## CoNiAgIr (space group Pmm2)
MS-B86bl results
V/N: 13.5 Å³ per atom

## InGa$_2$ intermetallic (space group Fd-3m)
PET-OMAD-S (machine-learned potential) results
V/N: 20.8 Å³ per atom

## zirconium titanium arsenide (ZrTiAs$_2$) (space group R-3m)
r²SCAN+SOC results
V/N: 18.8 Å³ per atom

## TaRu$_2$Ti intermetallic (space group Fm-3m)
SOGGA11 results
V/N: 15.4 Å³ per atom

## beta-GaS (space group P6$_3$/mmc)
r²SCAN+D3(BJ) results
V/N: 21.5 Å³ per atom
measured: volume = 21.57 Å³/atom (diffraction)

## AsB$_4$N$_3$ (space group P3m1)
GGA-PBEsol results
V/N: 7.4 Å³ per atom

## IrPtCu$_2$ intermetallic (space group P4mm)
LDA results
V/N: 12.7 Å³ per atom

## Bi3O4Br (space group P4/mmm)
MACE-MPA-0 (machine-learned potential) results
V/N: 18.9 Å³ per atom
measured: Bi3O4Br (Pnna): volume = 19.23 Å³/atom (diffraction)

## Ag$_4$S$_3$Se (space group Pm)
GGA-PBEsol results
V/N: 19.2 Å³ per atom

## CoPS (space group Pmn2$_1$), under uniaxial strain of -1% in the [100] direction
HSE06 results
V/N: 13.3 Å³ per atom

## Hg2Zn3S2Se3 (space group R3m)
r²SCAN50 results
V/N: 23.6 Å³ per atom

## AlAsIn$_4$Sb$_4$ (space group R3m)
SOGGA results
V/N: 31.9 Å³ per atom